First-principles data

CSi5N8 in I-4, -1.5% uniaxial strain along [001] | GFN1-xTB (tight binding) | volume 9.4 Å³ per atom
Ni4GeSi3 in R3 | RPBE | volume 12.2 Å³ per atom
Fe4Ni in I4/mmm | PET-OMat-S (machine-learned potential) | volume 11.5 Å³ per atom
cubic ZrC | PBE | volume 13.1 Å³ per atom; vs lab value: volume 12.98 Å³/atom (298 K, diffraction)
MnP-type PdSi in Pnma, +3% biaxial strain in the (010) plane | PBEsol | volume 14.6 Å³ per atom; vs lab value: unstrained PdSi (Pnma): volume 14.65 Å³/atom (diffraction)
Zn4Ga2O7 in P63/mmc, +1.5% uniaxial strain along [11-20] | MACE-MPA-0 (machine-learned potential) | volume 11.8 Å³ per atom
L12 MnPt3 in Pm-3m, at 12 GPa | r²SCAN | volume 14.3 Å³ per atom; vs lab value: MnPt3 (Pm-3m) at ambient pressure: volume 14.83 Å³/atom (diffraction)
WZ AlAs, +0.75% uniaxial strain along [1-100] | CHGNet 0.3.0 (machine-learned potential) | volume 23.6 Å³ per atom; vs lab value: unstrained AlAs (F-43m): volume 22.67 Å³/atom (diffraction)